Simulation summary

compound; symmetry; case; functional; remark; result; expt.
Ti9In2GaN3; P-3m1; -; PBEsol+DMFT; -; "largest screened d-shell local moment in the paramagnetic phase 0.279 μB; largest instantaneous d-electron local moment 1.618 μB; ratio of the quasiparticle effective mass to the band mass 1.327"; -
Fe₄PdPt₃; P4mm, #99; -; PET-OMat-S (machine-learned potential); -; V/N 13.9 A^3/atom; -
ordered InAs₀.₂Sb₀.₈; R-3m, #166; under 4 GPa; DFT (r2SCAN); -; N(E) within ~0.2 eV of EF 0.564 states/eV per atom; -
ordered Mg₀.₇₅Cd₀.₂₅TiN₂; P1, #1; -; DFT (PBEsol); -; hole effective mass (harmonic mean over directions) 0.928 m_e; -
tetracyanoethylene (C₆N₄); P2₁/c, #14; -; r2SCAN+D3(BJ); -; theoretical energy band gap 2.22 eV; -
BiBr₆CdRb; P312, #149; -; DFT (PBEsol); -; V/N 37.9 A^3/atom; -
HfP₄Ta₆; P-6m2, #187; -; MACE-MPA-0 (machine-learned potential); doubtful: the cell is unstable against strain in DFT; B0 222 GPa; -
delta′-dititanium nitride; -; under uniaxial strain of +2.4% in the [001] direction; DFT (PBEsol); -; V/N 12.5 A^3/atom; unstrained Ti2N (I41/amd): volume = 12.58 Å³/atom (diffraction)